r²SCAN gives neutral V_O in Bi₂FeAlO₆ [Pc, No. 7] (μ_O at the O-rich limit) a defect formation enthalpy ΔHf of 3.72 eV.
r²SCAN predicts that YMgCu₄ [F-43m, No. 216] has a shear elastic modulus of 49 GPa and a Young's modulus of 127 GPa.
r²SCAN gives the (100) face of Ni₃Cu₄Zn [P4/mmm, No. 123] (spin polarisation off) a WF of 4.38 eV.
r2SCAN+rVV10 predicts that Cs3(O2)2 [P-1] has a shear elastic modulus of 7 GPa and a Young's modulus of 18 GPa.
r²SCAN predicts that BaY2NiO5 [Immm] has a B0 of 146 GPa.
r²SCAN predicts that RbAs [P2₁2₁2₁, No. 19] has an average volume per atom of 35.0 Å³/atom. When it is measured, the volume is 34.27 Å³/atom (diffraction).
r2SCAN+D4 gives Si₂Se [Pmmn, No. 59] a magnetic moment per atom of 0.00 Bohr magnetons per atom.
an optimally tuned hybrid (PBE-based) predicts that La₂B₄O₉ [P-1, No. 2] has a short-range HFX fraction αSR (tuned) of 29.5 % and a second central moment of the Wannier function used in the tuning procedure of 1.32 Å².
r²SCAN gives CaMg₆Hf(BO₃)₆ [R-3, No. 148] an average volume per atom of 11.2 Å³/atom.
r²SCAN predicts that the (110) face of TiSnO₄ [P-42₁m, No. 113] has an E_vac − E_VBM of 7.93 eV.
HSE gives LiTlTe [P4/nmm, No. 129] a calculated VBM–CBM gap of 1.35 eV.
r²SCAN predicts that FeCo₆ [C2/m, No. 12] has a crystallographic density Dx of 8.78 g cm⁻³, a cohesive energy of the solid of 4.75 eV atom⁻¹ and a density of states at the Fermi energy of 0.85 per eV per atom.
r²SCAN gives the (001) surface of TmNbSi [P4/nmm] a DFT-r2SCAN adsorption energy of atomic hydrogen of -0.56 eV, a DFT-r2SCAN adsorption energy of atomic nitrogen of -1.60 eV and a r²SCAN adsorption energy difference ΔE_H* − ΔE_N* of 1.04 eV.
r2SCAN+U predicts that Zr₇VMo₈O₃₂ [C2, No. 5] has an average volume per atom of 10.5 Å³/atom.
r²SCAN predicts that Mg₂BiN [P6₃/mmc, No. 194] has a crystallographic density Dx of 6.43 g cm⁻³, an energy above the convex hull of competing phases of 33 meV atom⁻¹, a cohesive energy of the solid of 3.24 eV atom⁻¹ and a density of states at the Fermi energy of 0.09 per eV per atom.
the study of doping limits (r2SCAN, against HSE06's band edges) gives PbBiO(AsO₄) [P-1, No. 2] an n-type pinning energy below the CBM of 1.39 eV and a p-type dopability limit above the valence band edge of 1.75 eV.
HSE gives Bi₄Te₃Se₃ [R3m, No. 160] a calculated VBM–CBM gap of 0.63 eV.
GGA-PBEsol gives Hf₅BN₄ [I4/m, No. 87] an E_f of -1.68 eV atom⁻¹.
GGA-PBEsol gives the (111) surface of PbTe2 [I4/mcm] an E_surf of 0.29 J/m2.
G0W0@r2SCAN gives cubic Mg₂Ge (start: r²SCAN) a minimum direct gap from r²SCAN-based G₀W₀ of 1.93 eV and a G₀W₀/r²SCAN gap difference Eg(direct) − Eg(fundamental) of 1.18 eV. In the lab, it shows a smallest direct gap of 1.64 eV.
the study of doping limits (r2SCAN, against HSE06's band edges) predicts that NaAgIn₂Se₄ [I-4, No. 82] has an n-type pinning energy below the CBM of -0.05 eV and a p-type dopability limit above the valence band edge of 0.32 eV.
r²SCAN predicts that the (001) surface of Y4Te3S2 [C2/m] has a WF of 3.25 eV.
r²SCAN gives the (10-12) face of SrCuP [P6₃/mmc, No. 194] an E_vac − E_VBM of 2.93 eV.
GGA-PBEsol gives the (010) face of Sc₂Co₃Ge₅ [Cmc2₁, No. 36] (spin polarisation off) an E_surf of 1.24 J/m2.